formula	symmetry	system	method	remark	result	measured
cubic spinel CdCr2O4	-	-	DFT-r2SCAN	-	average volume per atom 11.4 Å^3/atom	volume 11.34 Å³/atom (diffraction)
ZrTi3N4	Cmmm	-	DFT-PBEsol	-	average volume per atom 9.9 Å^3/atom	-
monoclinic Ba7ZnTa16O48	Cm	-	B3LYP	-	formation enthalpy -3.24 eV atom⁻¹	-
cubic IrCuGa2	Fm-3m	-	DFT-r2SCAN	-	average volume per atom 13.7 Å^3/atom	-
LiNbO3-type ZnTiO3	-	-	DFT-r2SCAN	-	depth of the hole polaron level 0.87 eV; self-trapping energy EST of a hole 0.248 eV	-
cubic Sc4Ge3	I-43d	-	r2SCAN+rVV10	-	average volume per atom 19.9 Å^3/atom	-
Sb2OF8	C2/c	interstitial H	the study of a defect (r2SCAN+rVV10, against HSE06's band edges)	-	defect formation enthalpy at mid-gap EF under the growth conditions most favourable to the defect 0.25 eV	-
monoclinic Rb2KGdI6	C2	(20-1) surface plane	r2SCAN+rVV10	perhaps lowered by a distortion	γ_surf 0.21 J/m²	-
Zn2SnSiAs4	I-4	-	DFT-r2SCAN	-	ρ_calc 5.14 g/cm³; ΔE vs. competing phases 7 meV per atom; cohesion energy 3.06 eV atom⁻¹	-
Ba2In2O5	Ima2	-	r2SCAN for the defects, against the other code's G0W0 band edges	-	p-type doping limit above the G0W0 VBM 0.65 eV; n-type doping limit below the G0W0 CBM -0.37 eV	-
Y8Si7O25(NO3)	Cm	-	r2SCAN0	-	calculated band gap 4.76 eV	-
triclinic NiHf15O32	P1	(111) surface plane, nonmagnetic calculation	DFT-r2SCAN	may be polar	γ_surf 1.36 J/m²	-
triclinic Er4Zr3O12	P-1	Ta dopant on a Zr site	the study of a defect in HSE06 (with r2SCAN's lattice and size correction)	4f levels left out	EC − ED (HSE06) 1.06 eV; acceptor transition level of the defect above the valence band maximum (HSE06) 5.32 eV; deepest defect level from the nearest band edge (HSE06) 1.06 eV	-
orthorhombic Ru2Zn2B	Cmcm	-	DFT-r2SCAN	-	lowest energy change on exchanging the positions of two dissimilar atoms 0.25 eV	-
rhombohedral Ra3Ir2O9	R-3c	-	DFT-r2SCAN	-	compression modulus 72 GPa	-
hexagonal Ba4Nb2O9	P-62m	-	DFT-r2SCAN	-	average volume per atom 17.3 Å^3/atom	-
ScTaGe	I4/mmm	-	r2SCAN+rVV10	-	average volume per atom 18.7 Å^3/atom	-
Y2NiIn2Sn4	Cmmm	-	DFT-r2SCAN	-	shear modulus 41 GPa; modulus of elasticity 102 GPa	-
Ti4CuGa5	P4/mmm	-	DFT-r2SCAN	-	average volume per atom 15.0 Å^3/atom	-
tetragonal TiCo4Al3	I4/mmm	-	DFT-r2SCAN	-	magnetization M 0.00 μB/atom	-
epsilon1-Cu3Ge	Pmmn	-	DFT-r2SCAN	-	magnetization M 0.00 μB/atom	-
monoclinic Cs6Cr2O7	P2_1/c	-	DFT-HSE06	-	average volume per atom 23.6 Å^3/atom	-
rhombohedral VTeSe	R3m	-	r2SCAN+rVV10	-	formation enthalpy -0.62 eV atom⁻¹	-
orthorhombic LiSb3O4I2	Amm2	-	r2SCAN+rVV10	-	average volume per atom 19.0 Å^3/atom	-